Simulation summary

ZrPtNi3Pd in R3m was studied in GGA-PBEsol, where its volume equals 13 Å³ per atom.

Sb4O2S2TeSe in P-1 (P-1 order with 100% unlike pairs) was studied in MACE-MPA-0+D3(BJ) (machine-learned potential), where its volume equals 23 Å³ per atom.

Within BEEF-vdW, RhSn in R-3m is found to have a volume of 19 Å³ per atom. Experimentally, RhSn (P213) has a volume of 16.90 Å³/atom (diffraction).

Within r2SCAN+SOC, YRh2B2C in I4/mmm is found to have a volume of 12 Å³ per atom.